Calculated properties

| crystal | symmetry | system | theory | remark | result | measured |
|---|---|---|---|---|---|---|
| tetragonal CmTeCl | P4/nmm | - | r2SCAN+rVV10 | - | Cm-projected mean phonon frequency 75 1/cm; mean vibrational wavenumber of the Te sublattice 104 1/cm; mean vibrational wavenumber of the Cl sublattice 193 1/cm | - |
| monoclinic BaB2Se4 | Cc | 600 K | r2SCAN+rVV10 | - | median mean free path of heat carriers 3.0 nm; median vg (heat carriers) 1.7 km s⁻¹; τ_median of heat-conducting phonons 2.0 ps | - |
| tetragonal Zn3BeSe4 | I-42m | 600 K | DFT (r2SCAN) | - | frequency at 50% cumulative lattice thermal conductivity 47 1/cm; frequency at 90% cumulative lattice thermal conductivity 93 1/cm | - |
| CsKSiSeS2 | C2/m | - | r2SCAN+rVV10 | without LO-TO splitting | highest-frequency Γ mode without LO–TO splitting 568 1/cm | - |
| orthorhombic HoFeO3 | - | 300 K | r2SCAN+U | - | 50% quantile of the κL-weighted phonon frequency distribution for a 100 nm grain size 76 1/cm; 90% quantile of the κL-weighted phonon frequency distribution for a 100 nm grain size 297 1/cm | - |
| tetragonal Sr2GeO4 | I4/mmm | - | DFT (r2SCAN) | - | Sr RMS displacement per axis at 298 K 0.071 Å; Ge RMS displacement per axis at 298 K 0.055 Å; O RMS displacement per axis at 298 K 0.078 Å | - |
| tetragonal Rb2KNi2F7 | I4/mmm | 300 K | r2SCAN+U | - | grain-interior phonon thermal conductivity parallel to a at 100 nm grain size 2.6 W/m-K; b-axis κph within one 100 nm crystallite 2.6 W/m-K; intragranular κ_lat along the c axis (grain size 100 nm) 0.94 W/m-K | - |
| rhombohedral LaRh3 | R-3m | - | DFT (r2SCAN) | - | 298 K rms displacement ⟨u_c²⟩^(1/2) of lanthanum atoms 0.092 Å; root-mean-square displacement of lanthanum perpendicular to the c axis at 298 K 0.099 Å; 298 K rms displacement ⟨u_c²⟩^(1/2) of rhodium atoms 0.091 Å; root-mean-square displacement of rhodium perpendicular to the c axis at 298 K 0.100 Å | - |
| orthorhombic BaAsF5 | Pbcm | - | DFT (r2SCAN) | - | phonon free energy at 50 K 42 meV per atom; phonon free energy at 100 K 38 meV per atom; phonon free energy at 200 K 21 meV per atom; phonon free energy at 298 K -6 meV per atom; phonon free energy at 600 K -128 meV per atom; phonon free energy at 1000 K -349 meV per atom | - |
| orthorhombic RhSbS3 | Pnma | 300 K | DFT (r2SCAN) | - | lattice contribution to the thermal conductivity 5.2 W/m-K; isotopically pure κph 5.3 W/m-K; phonon thermal conductivity for a grain size of 100 nm 3.6 W/m-K; phononic thermal diffusivity 2.8 mm²/s; isochoric heat capacity Cv 1.86 MJ/(m³ K); heat-capacity-weighted anharmonic linewidth (% of frequency) 1.1 | - |
| cubic Cd7ZnTe8 | F-43m | mobile electrons | HSE06 with spin–orbit coupling | - | 600 K Seebeck coefficient when doped to 1e+18 carriers per cubic centimeter -297 uV/K; 600 K Seebeck coefficient when doped to 1e+19 carriers per cubic centimeter -127 uV/K | - |
| SrIr2P2 | P3221 | - | DFT (r2SCAN) | without LO-TO splitting | highest-frequency Γ mode without LO–TO splitting 492 1/cm | - |
| monoclinic CaInF5 | C2/c | positive charge carriers (holes) | r2SCAN with spin–orbit coupling | The holes are so heavy that they may hop rather than move in bands, which the calculation assumes | maximum S²σ/τ at room temperature 9.4 ×10¹⁰ W/(m K² s); maximum S²σ/τ at 600 K 11 ×10¹⁰ W/(m K² s); maximum S²σ/τ at 900 K 11 ×10¹⁰ W/(m K² s) | - |
| rhombohedral BaZnCr2O8 | R-3 | - | DFT (r2SCAN) | - | 298 K rms displacement ⟨u_c²⟩^(1/2) of barium atoms 0.116 Å; root-mean-square displacement of barium perpendicular to the c axis at 298 K 0.101 Å; 298 K rms displacement ⟨u_c²⟩^(1/2) of zinc atoms 0.103 Å; root-mean-square displacement of zinc perpendicular to the c axis at 298 K 0.091 Å; 298 K rms displacement ⟨u_c²⟩^(1/2) of chromium atoms 0.088 Å; root-mean-square displacement of chromium perpendicular to the c axis at 298 K 0.080 Å | - |
| trigonal BaZnBe2(BO3)2F2 | P-3 | - | DFT (r2SCAN) | - | highest polar longitudinal optical phonon frequency 1381 1/cm | - |
| Na2SeO4 | Fddd | - | DFT (r2SCAN) | - | atomic volume 13.8 A^3/atom | volume 13.94 Å³/atom (diffraction) |
| CaZrN2 | R-3m | - | r2SCAN with spin–orbit coupling | The undoped crystal's own electrons and holes change the coefficient by 10 μV/K or more up to 10¹⁸ per cm³ at 900 K, and the second set's often at heavier doping and lower temperature too. Those values hang on the gap, and on giving electrons and holes the same relaxation time. r2SCAN usually makes a gap too narrow. HSE06 gives these bands a gap of 1.38 eV | S_undoped(600 K) -256 uV/K; S_undoped(900 K) -206 uV/K | - |
| monoclinic Cu2CdSiSeS3 | Cm | - | r2SCAN with spin–orbit coupling | The undoped crystal's own electrons and holes change the coefficient by 10 μV/K or more up to 10¹⁸ per cm³ at 900 K, and the second set's often at heavier doping and lower temperature too. Those values hang on the gap, and on giving electrons and holes the same relaxation time. r2SCAN usually makes a gap too narrow. HSE06 gives these bands a gap of 2.08 eV | undoped thermopower S at 900 K with relaxation time inversely proportional to the DOS -654 uV/K | - |
| YAgSe2 | P212121 | electrons | HSE06 with spin–orbit coupling | - | 900 K Seebeck coefficient when doped to 1e+18 carriers per cubic centimeter -696 uV/K; 900 K Seebeck coefficient when doped to 1e+19 carriers per cubic centimeter -498 uV/K; 900 K Seebeck coefficient when doped to 1e+20 carriers per cubic centimeter -302 uV/K; 900 K Seebeck coefficient when doped to 1e+21 carriers per cubic centimeter -129 uV/K | - |
| TaVO4 | C2/m | at 600 K | r2SCAN+U | - | lattice contribution to the thermal conductivity 6.8 W/m-K; isotopically pure κph 6.8 W/m-K; phonon thermal conductivity for a grain size of 100 nm 4.8 W/m-K; phononic thermal diffusivity 2.3 mm²/s; isochoric heat capacity Cv 2.97 MJ/(m³ K); heat-capacity-weighted anharmonic linewidth (% of frequency) 3.2 | - |
| tetragonal Mg2TeSe | I-42d | 300 K | r2SCAN+rVV10 | - | lattice contribution to the thermal conductivity 10 W/m-K; isotopically pure κph 10 W/m-K; phonon thermal conductivity for a grain size of 100 nm 4.7 W/m-K; phononic thermal diffusivity 7.7 mm²/s; isochoric heat capacity Cv 1.30 MJ/(m³ K); heat-capacity-weighted anharmonic linewidth (% of frequency) 0.73 | - |
| monoclinic Cd2Sn2Sb3As | C2 | - | r2SCAN with spin–orbit coupling | The undoped crystal's own electrons and holes change the coefficient by 10 μV/K or more up to 10¹⁹ per cm³ at 300 K, up to 10¹⁹ at 600 K and up to 10²⁰ at 900 K, and the second set's often at heavier doping and lower temperature too. Those values, of which some even have their sign reversed, hang on the gap, and on giving electrons and holes the same relaxation time. r2SCAN usually makes a gap too narrow. HSE06 gives these bands a gap of 0.04 eV | thermoelectric power of the undoped crystal along its least conducting principal axis at room temperature -78 uV/K; thermoelectric power of the undoped crystal along its least conducting principal axis at 600 K -81 uV/K; thermoelectric power of the undoped crystal along its least conducting principal axis at 900 K -96 uV/K | - |
| monoclinic AgTeO3 | P2_1/m | - | DFT (r2SCAN) | - | mean vibrational wavenumber of the Ag sublattice 73 1/cm; mean vibrational wavenumber of the Te sublattice 209 1/cm; mean vibrational wavenumber of the O sublattice 416 1/cm | - |
| RbNaS | P4/nmm | - | r2SCAN+rVV10 | - | atomic volume 27.2 A^3/atom | volume 27.78 Å³/atom (diffraction) |